Computed values

Calculations on Heusler-type trimanganese silicide with MACE-MPA-0 (a learned potential that was trained on PBE), at its own relaxed structure and not DFT's yield an atomic volume of 10.9 Å3/atom. Experimentally, it has a volume of 11.71 Å³/atom (diffraction).